First-principles data

Within r2SCAN+rVV10, Bi2Ni2S5 in P3 is found to have a volume per atom of 21.1 Å3/atom. Rb2KZrSeClF4 in P4mm was studied in DFT-HSE06, where its theoretical band gap equals 4.85 eV. Within DFT-r2SCAN, MgPdC in P42/mmc is found to have a net magnetization of 0.00 Bohr magnetons per atom. Within DFT-r2SCAN, the Cr-Co-Ga compound Cr$_{5}$CoGa$_{3}$ in No. 129 is found to have a maximum local magnetic moment of 2.89 Bohr magnetons, a magnetisation μ$_{0M}$ of 0.00 T and an unsigned degree of spin polarisation at E$_{F}$ of 0.00 %. GeIrO$_{4}$ in No. 113 was studied in DFT-r2SCAN, where its maximum local magnetic moment equals 0.32 Bohr magnetons, its magnetisation μ$_{0M}$ equals 0.00 T, its unsigned degree of spin polarisation at E$_{F}$ equals 0.00 % and its E(lowest non-FM order) − E(FM) equals -15 meV per magnetic atom. Within DFT-r2SCAN, scheelite-type MoPbO$_{4}$ is found to have a volume per atom of 15.0 Å3/atom. In the lab, it shows a volume of 14.88 Å³/atom (diffraction). Within r2SCAN+U, the (10$\bar{1}$2) face of Ca$_{2}$VO$_{3}$ (calcium vanadium oxide) in No. 164 is found to have a surface energy per unit area of 0.92 J/m^2. double perovskite OsNd$_{2}$LiO$_{6}$ was studied in DFT-r2SCAN, where its volume per atom equals 12.1 Å3/atom. Ba$_{10}$Mo$_{10}$O$_{29}$ (barium molybdenum oxide) in No. 83 (double counting: following, bands: r2scan, kelvin: 600) was studied in r2SCAN+DMFT at 600 K, where its spectral weight on magnetic ions normalised to the total at the poorer edge of the DMFT energy gap, assigned 0 if there is no gap or a broad band sets it equals 0.00 %. the Ca-Ag-Au compound Ca$_{3}$Ag$_{4}$Au$_{3}$ in No. 62 was studied in DFT-r2SCAN, where its calculated density equals 8.65 g cm⁻³, its energy above the convex hull of competing phases equals 14 meV per atom and its DOS at E$_{F}$ equals 0.33 per eV per atom. The (151) face of Co$_{8}$NiGe (cobalt nickel germanide) in No. 65 was studied in DFT-r2SCAN, where its surface energy per unit area equals 2.04 J/m^2. Within r2SCAN+rVV10, Y$_{2}$CdS$_{4}$ (yttrium cadmium sulfide) in No. 119 is found to have a G-modulus of 35 GPa and a tensile modulus of 91 GPa.